Computed values

1. Ta2Nb5W5 (space group C2/m), (40-1) surface: r²SCAN surface energy γ 2.91 J m⁻²
2. monoclinic Nb15VN20 (space group Cm, No. 8): r²SCAN elastic shear modulus 170 GPa, tensile modulus 424 GPa
3. La6Ir3Te (space group P21/m): r²SCAN+rVV10, for its lowest face surface formation energy per unit area 0.69 J m⁻², Φ 2.96 eV
4. ScTa(PO4)2(SO4) (space group Cc), (100) surface: r²SCAN (remark: may be polar) surface energy γ 0.99 J m⁻²
5. D022 HfAl3(112) (space group I4/mmm, No. 139): r²SCAN adsorption energy of intact H2 (r²SCAN) -0.56 eV
6. rhombohedral Mg3MoO6 (space group R-3, No. 148): r²SCAN formation energy from the elements -2.62 eV per atom
7. Cs2NaLaH6 (space group Fm-3m): an estimate of Ce³⁺'s light (r²SCAN+U ΔSCF and a learned potential's force constants) predicted Stokes shift ΔS of the Ce³⁺ activator 0.22 eV, estimated PL linewidth of each Ce(III) doublet component at T = 300 K 293 meV
8. tetragonal Zr4IrCu(101) (space group I422, No. 97): r²SCAN surface energy γ 1.83 J m⁻²
9. monoclinic Cu6Zn3Sn3Se4S8 (space group Cm, No. 8), anion: S: r²SCAN ΔE_rxn for hydrolytic decomposition yielding H2S 0.16 eV per H₂O
10. monoclinic K2TiS3 (space group C2/c, No. 15): r²SCAN+rVV10 magnetic moment 0.00 μ_B/atom
11. Bi4O7 (space group P-1): r²SCAN hole polaron level depth (ε_pol − E_VBM) 0.98 eV, self-trapping energy of the hole polaron 0.401 eV
12. hexagonal LaHCl2 (space group P63/mmc, No. 194): r²SCAN+rVV10 magnetic moment 0.00 μ_B/atom
13. rhombohedral Ag3BiSe3 (space group R3c, No. 161): r²SCAN+rVV10 formation energy from the elements -0.20 eV per atom
14. rhombohedral Sc3Ir4In (space group R-3m, No. 166): r²SCAN surface energy γ of the lowest-energy face in its most stable termination 1.62 J m⁻², work function Φ for the most stable facet and termination 4.71 eV
15. MgCuGa (space group Amm2): r²SCAN volume 15.4 Å^3/atom
16. rhombohedral Hf4C3(10-17) (space group R-3m, No. 166): GGA-PBEsol surface energy γ 2.10 J m⁻²
17. cubic ordered W0.5Mo0.5 (space group Fd-3m, No. 227): r²SCAN mean energy for a set of vacant lattice sites 3.34 eV
18. HoMnO4 (space group I41/amd): r²SCAN+rVV10 DOS effective mass of electrons mde 4.15 m0, DOS effective mass md* for holes 3.96 m0, smallest vertical gap to the next band up among states near the conduction band edge 0.53 eV, smallest principal value of the conduction-band effective mass tensor 1.87 m0, m*e along the heaviest axis 6.13 m0, energy separation between the CBM and the opposite-spin conduction band edge 0.00 eV
19. cubic CaCeReH6 (space group F-43m, No. 216): r²SCAN bulk modulus K 73 GPa
20. trigonal BaCa17Ga18Se18S27 (space group P3m1, No. 156): HSE computed band gap 1.81 eV
21. tetragonal Ca2InPN4 (space group I-4, No. 82): G0W0 with spin-orbit coupling computed band gap 3.95 eV
22. orthorhombic CaCuSi3 (space group Cmmm, No. 65): r²SCAN volume 17.2 Å^3/atom
23. hcp Tm (space group P63/mmc), (0001) surface: r²SCAN work function φ 3.40 eV [measured: Tm (hcp, P63/mmc): work function 3.12 eV (thermionic)]
24. tetragonal BiSc2O2(001) (space group I4/mmm, No. 139): r²SCAN (remark: on (001), next to Bi and Sc) activation barrier Ea for H2(ads) dissociation calculated with the r2SCAN functional 0.69 eV, ΔE‡_diss from H2(g) (r²SCAN) 0.59 eV, r2SCAN TS energy for H2 dissociation relative to the gas-phase molecule and clean surface 0.59 eV